Simulation summary

Formula & Space group & Case & Functional & Result & expt. \\
\hline
LuLa₃Se₆ & Pnnm & - & r2SCANh & theoretical band gap 1.2 eV & band gap = 1.26 eV (powder, diffuse reflectance) \\
alpha-phosphorus sesquisulfide & Pnma & - & SCAN & theoretical least direct gap 2.88 eV & - \\
Cr3Si-type triniobium aluminide & - & - & r2SCAN0 & spin moment of Nb 0.37 μB & - \\
Y5Pb3 & P63/mcm & - & BLYP & lattice constant a 9.170 Å; lattice constant c 6.789 Å & - \\
AlB2-type zirconium diboride & - & - & r2SCAN-L & volume 10 Å³/atom & volume = 10.18 Å³/atom (diffraction) \\
forsterite (Mg2SiO4) & Pnma & - & rev-vdW-DF2 & lattice constant a 10.239 Å; lattice constant b 6.006 Å; lattice constant c 4.783 Å & a = 10.207, b = 5.98, c = 4.756 Å (298 K, diffraction, on the paper's own axes) \\
rutile lead(IV) oxide & - & - & HSE06 & theoretical band gap 0.3 eV & optical gap = 1.7 eV (β) \\
antifluorite sodium telluride & - & - & BEEF-vdW & volume 33 Å³/atom & volume = 32.42 Å³/atom (diffraction) \\
AlB2-type erbium disilicide & - & - & LDA & volume 18 Å³/atom & - \\
LuFe2O4 & R-3m & - & r²SCAN & cohesive energy 5.93 eV per atom & - \\
bertrandite Be₄Si₂O₉H₂ & - & - & revTPSS & energy of formation -2.5 eV/atom & - \\
C15 ZrMo2 & Fd-3m & - & HSE06 & isotropic shear modulus 68.5 GPa; isotropic Young's modulus 185 GPa; isotropic Poisson's ratio 0.351; elastic constant C11 286 GPa; elastic constant C12 168 GPa; elastic constant C13 168 GPa & shear modulus = 66.1 GPa (C15 Laves, polycrystal, sample with 5% Mo, corrected for porosity, ultrasonic pulse-echo) \\
KV₂O₁₃I₃ & Ima2 & - & optB86b-vdW & lattice constant a 13.836 Å; lattice constant b 10.202 Å; lattice constant c 7.895 Å & a = 14.136, b = 10.201, c = 8.064 Å (293 K, diffraction, on the paper's own axes) \\
tetragonal Heusler SnFeRh₂ & - & - & HSE06 & energy of formation -0.6 eV/atom & - \\
Ca₅B₃O₉F & Cm & - & AM05 & volume 13 Å³/atom & volume = 12.59 Å³/atom (diffraction) \\
Ti2AlN & P63/mmc & - & r2SCAN0 & volume 13 Å³/atom & - \\
UAl3 & Pm-3m & - & r2SCAN-L & lattice constant a 4.324 Å & a = 4.262 Å (L1_2) \\
cubic nickel chromite & - & - & AM05 & isotropic shear modulus 42.5 GPa; isotropic Young's modulus 119 GPa; isotropic Poisson's ratio 0.397; elastic constant C11 234 GPa; elastic constant C12 172 GPa; elastic constant C13 172 GPa & C11 = 252 GPa (spinel), C12 = 140 GPa (spinel) \\
hexagonal GaInO₃ & P6₃/mmc & - & PBEsol & lattice constant a 3.326 Å; lattice constant c 12.050 Å & a = 3.31, c = 12.039 Å (diffraction) \\
IrSi3 & P63mc & - & r2SCAN+rVV10 & net moment 0.0 μB/atom & - \\
D019 InSc₃ & - & - & RPBE & energy of formation -0.3 eV/atom & - \\
thallium selenoiodide & P4/mnc & - & r2SCAN+D4 & energy of formation -0.7 eV/atom & formation enthalpy = -609.7 kJ/mol (298 K, EMF) \\
monoclinic sodium antimony disulfide & C2/c & based on the r2SCAN crystal structure & r2SCAN0 & theoretical least direct gap 2.35 eV & NaSbS2 (alloy, Fm-3m): smallest direct gap = 2.0 eV (film, optical absorption) \\
2H-tungsten diselenide & - & - & r2SCAN+rVV10 & lattice constant a 3.300 Å; lattice constant c 13.149 Å & a = 3.282, c = 12.96 Å (2H hexagonal, quoted from earlier work) \\